DFT results

Ta3GeC (space group Cmcm) by OFR2 (remark: doubtful: it includes the strain energy of another functional's geometry) → ΔEf -0.55 eV per atom
ScZr2Al (space group I4/mmm) by hybrid DFT (HSE06) → D(E) averaged from about 0.2 eV below to about 0.2 eV above EF 1.007 states/eV per atom, average Fermi velocity 3.767 10⁵ m/s
V₂ZrN₃ (space group R32) by DFT (r2SCAN) (remark: doubtful: two programs disagree under PBEsol) → ΔEf -1.32 eV per atom
TaAu₃SSe₃ (space group R3m) by DFT-LDA (remark: doubtful) → mean clamped-ion dielectric constant 8.879, n∞ (orientational average) 2.980
Pt₂MnMgSr (space group I4̄m2) by BLYP (remark: not the ground state) → ΔEf -0.85 eV per atom
Mg₂Si₂As₃P (space group C2) by DFT (PBEsol) (remark: doubtful) → ε(0) 12.3
rhombohedral As, -2% strain applied along the [112̄0] axis by HSE06+D3(BJ) (remark: without LO-TO splitting) → highest phonon wavenumber at q = 0 (without LO–TO splitting) 268 cm⁻¹; vs expt.: unstrained As (R-3m): highest zone-centre phonon 255.7 cm⁻¹ (single crystal, Raman scattering at room temperature)
Al₂RbCsS₄ (space group C2) by r²SCAN+SOC → ΔEf -1.56 eV per atom